{"compound": "Na2CdGe2Se6", "space_group": "Cc", "method": "HSE06+D3", "volume [Å³ per atom]": 26, "measured": "volume = 27.11 Å³/atom (296 K, diffraction)"}
{"compound": "NiO4S", "space_group": "Cmcm", "method": "HSE06+D3", "remark": "D3 may have made this false; in its own antiferromagnetic order", "magnetic moment [μB per atom]": 0.0}
{"compound": "AgGaTe2", "space_group": "I-42d", "method": "HSEsol", "volume [Å³ per atom]": 30, "measured": "volume = 29.51 Å³/atom (diffraction)"}
{"compound": "Fe5O12Y3", "space_group": "Ia-3d", "method": "BLYP", "elastic constant C33 [GPa]": 220, "elastic constant C44 [GPa]": 65.9, "elastic constant C66 [GPa]": 65.9, "measured": "C44 = 76.6 GPa (garnet, 298 K)"}
{"compound": "minium (O4Pb3)", "method": "r2SCAN+D4", "lattice constant a [Å]": 8.939, "lattice constant c [Å]": 6.601, "measured": "a = 8.811, c = 6.563 Å"}
{"compound": "tetragonal BaC2", "space_group": "I4/mmm", "method": "HSE06", "volume [Å³ per atom]": 23}
{"compound": "TlTaS3", "space_group": "Pnma", "method": "rev-vdW-DF2", "computed band gap [eV]": 0.4, "measured": "optical gap = 0.78 eV (at an unstated temperature)"}
{"compound": "CdTe", "method": "RPBE", "TO phonon at Γ [cm⁻¹]": 121, "measured": "zone-centre TO phonon = 140 cm⁻¹ (single crystal, 293 K, polished on pitch, infrared reflectivity)"}
{"compound": "SrMgSnSe4", "space_group": "Fdd2", "method": "rVV10", "volume [Å³ per atom]": 30, "measured": "volume = 28.47 Å³/atom (293 K, diffraction)"}
{"compound": "CaF2", "space_group": "Fm-3m", "method": "HSE06+D3", "isotropic shear modulus [GPa]": 44.4, "isotropic Young's modulus [GPa]": 114, "isotropic Poisson's ratio": 0.287, "elastic constant C11 [GPa]": 173, "elastic constant C12 [GPa]": 47.4, "elastic constant C13 [GPa]": 47.4, "measured": "shear modulus = 42 GPa (cubic, polycrystal, 293 K), Young's modulus = 96.5 GPa (single crystal), Poisson's ratio = 0.284 (fluorite, 298 K, Hill average of single-crystal constants, pulse ultrasonic), C11 = 164.4 GPa (cubic, single crystal, 298 K), C12 = 44.8 GPa (fluorite, single crystal, 298 K)"}
{"compound": "zircon ErO4V", "method": "PBEsol", "bulk modulus [GPa]": 147, "measured": "bulk modulus = 134 GPa (single crystal, single-crystal XRD in helium)"}
{"compound": "Ba3Gd2P4S16", "space_group": "Pbcn", "method": "r²SCAN", "computed least direct gap [eV]": 2.59}
{"compound": "Ni3O8V2", "space_group": "Cmce", "method": "HSE06", "magnetic moment [μB per atom]": 0.2}
{"compound": "Ba8S15Sn4", "space_group": "Pca21", "method": "HSE06+D3", "volume [Å³ per atom]": 28}
{"compound": "CaC2-type C2Lu", "method": "HSE06", "lattice constant a [Å]": 3.576, "lattice constant c [Å]": 6.027, "measured": "a = 3.563, c = 5.964 Å (diffraction)"}
{"compound": "Br9Cs3Sb2", "space_group": "P-3m1", "method": "revPBE", "formation energy [eV per atom]": -1.2}
{"compound": "H2O7Ti3", "space_group": "C2/m", "method": "BLYP", "volume [Å³ per atom]": 13, "measured": "volume = 11.31 Å³/atom (300 K, diffraction)"}
{"compound": "LiV3O8", "space_group": "P21/m", "method": "LAK", "lattice constant a [Å]": 6.689, "lattice constant b [Å]": 3.560, "lattice constant c [Å]": 11.813, "cell angle β [degrees]": 104.46}
{"compound": "magnesite (CMgO3)", "method": "r2SCAN0", "bulk modulus [GPa]": 123, "measured": "bulk modulus = 114 GPa (Voigt-Reuss-Hill average of ultrasonic constants)"}
{"compound": "Ba(N3)2", "space_group": "P21/m", "method": "r²SCAN", "volume [Å³ per atom]": 16}
{"compound": "calcite-type CFeO3", "system": "cell and ions relaxed in r2SCAN+U", "method": "HSE06", "remark": "on the structure from r²SCAN+U, of the electrons alone, at long wavelengths", "refractive index": 1.79, "birefringence": 0.232, "measured": "refractive index = 1.789 (calcite type, geometric mean of ordinary (twice) and extraordinary indices), size of the birefringence = 0.242 (siderite, at 589 nm, uniaxial negative)"}
{"compound": "rhombohedral BiFeO3", "space_group": "R3c", "method": "HSEsol", "spin moment of Fe [μB]": 3.90, "measured": "ordered moment = 3.75 μB (R3c, for Fe)"}
{"compound": "SbF3", "space_group": "Ama2", "system": "on the r2SCAN+rVV10 structure", "method": "RPA", "formation energy [eV per atom]": -2.4, "measured": "formation enthalpy = -915.5 kJ/mol (orthorhombic, 298 K)"}
{"compound": "alpha-SnS", "space_group": "Pnma", "method": "HSE06", "computed least direct gap [eV]": 1.65, "measured": "smallest direct gap = 1.29 eV (orthorhombic layered Pmcn, 300 K, polarised photoluminescence)"}